formula; space group; system; experiment; method; incompressibility [GPa]
rhombohedral germanium telluride (GeTe); R-3m, #166; -; GeTe (R3m): bulk modulus = 49.9 GPa; r²SCAN+rVV10; 28
rhombohedral In2Au3PtDy2; R3m, #160; -; -; GGA-PBE; 96
monoclinic NaLiN6; C2/m, #12; non-spin-polarized; -; r²SCAN; 32
double perovskite IrMgPr2O6; -; -; -; r²SCAN; 168
orthorhombic iron(III) tantalate (FeTaO4); Cmmm, #65; -; -; r²SCAN+U; 213
antifluorite Mg2Sn; Fm-3m; -; bulk modulus = 41.3 GPa (single crystal, from measured single-crystal elastic constants); r²SCAN+rVV10; 47
tetragonal BeOsGe; I4mm, #107; -; -; r²SCAN; 229
hexagonal Pb2Ir9La2B4; P6/mmm, #191; -; -; r²SCAN; 173